compound, symmetry, case, method, remark, result, expt.
Cs₂F₄O₂Pu, "C2/m, #12", -, HSE, -, maximum local spin moment 2.258 μ_B, -
O₁₂Sr₄TlV₃, "I4/mmm, #139", -, PBE+U, -, maximum local spin moment 0.970 μ_B, -
AlFeRu₂, "Fm3̄m, #225", spins parallel, HSE, -, maximum local spin moment 3.389 μ_B, -
potassium oxopentachloromolybdate(V) (K₂MoOCl₅), "I4mm, #107", -3% uniaxial strain along [100], WC, -, maximum local spin moment 0.815 μ_B, -
S₃SeVZr, "Pm, #6", -0.75% uniaxial strain along [010], HSE, -, maximum local spin moment 1.163 μ_B, -
CaMnSb₂, "P4/nmm, #129", -, Hartree-Fock, -, maximum local spin moment 4.721 μ_B, -
Cs₂H₆MnNa, "P3̄m1, #164", -3% biaxial strain in the (0001) plane, v2-sregTM, -, maximum local spin moment 2.003 μ_B, -
CrCo2PdN, P4/mmm, +2.4% uniaxial strain along [001], HSE03, -, maximum local spin moment 3.222 μ_B, -
CsErS₂, "R3̄m, #166", -, mBEEF, -, maximum local spin moment 2.617 μ_B, -
La3MnAlS7, P63, spins alternating (0001) planes, PBEsol+SOC, -, maximum local spin moment 4.070 μ_B; maximum magnitude of the site-projected orbital moment 0.008 μ_B, -
manganese(II) perrhenate (MnRe₂O₈), "P3̄m1, #164", +1.5% biaxial strain in the (0001) plane, LDA+U, not the ground state, maximum local spin moment 4.560 μ_B, -
Ba₂MnS₆U, "Fm3̄m, #225", +1.5% uniaxial strain along [110], HISS, -, maximum local spin moment 4.148 μ_B, -
CaCoF₆, "R3̄m, #166", -, HISS, "doubtful: the run may have ended in a false, metastable or unconverged electronic or spin state", maximum local spin moment 2.893 μ_B, -
AcCuF₆, "R3̄m, #166", -, GGA-PBEsol, not the ground state, maximum local spin moment 1.070 μ_B, -
Sr2CuN2O8, C2/m, -, optPBE-vdW, -, maximum local spin moment 0.546 μ_B, -
BeMnS₄Zn₂, "I4̄2m, #121", -, GGA-PBEsol, -, maximum local spin moment 4.074 μ_B; median photon energy of the optical transitions 6.037 eV, -
Cr₂FeO₈Sr, "P3̄m1, #164", "+2% uniaxial strain along [11-20], other dimensions held", HSE12s, -, maximum local spin moment 4.260 μ_B, -
CsI₆MnSc, "P312, #149", -3% biaxial strain in the (0001) plane, LDA, -, maximum local spin moment 4.494 μ_B, -
Br₄CsF₂KV, "I4̄m2, #119", -, MS2, -, maximum local spin moment 0.948 μ_B, -
mercury chromite (HgCr₂O₄), "I4₁/amd, #141", -1% biaxial strain in the (100) plane, r²SCAN, -, maximum local spin moment 2.425 μ_B; total energy per atom referenced to zero strain 1.765 meV per atom; average in-plane stress (σxx + σyy)/2 (tensile > 0) -2.414 GPa, "HgCr2O4 (Fd-3m): ordered moment 1.74 μB (for Cr, assuming a single magnetic phase, at a low temperature, by neutron diffraction, on a polycrystal)"
AuGdOSe, "P4/nmm, #129", -, PBEsol+SOC, -, maximum local spin moment 6.724 μ_B; maximum magnitude of the site-projected orbital moment 0.024 μ_B, -
Sc2CoSi2, C2/m, -, GGA-PBE, -, maximum local spin moment 0.000 μ_B, -
IrO₈SSe, "Cm, #8", -, HLE16, -, maximum local spin moment 0.603 μ_B, -
copper(III) fluoride (CuF₃), "C2/m, #12", +3% shear strain between [010] and [001], r²SCAN+D3(BJ), -, maximum local spin moment 1.124 μ_B; median photon energy of the optical transitions 3.580 eV; total energy per atom referenced to zero strain 0.411 meV per atom; stress in shear 0.369 GPa, -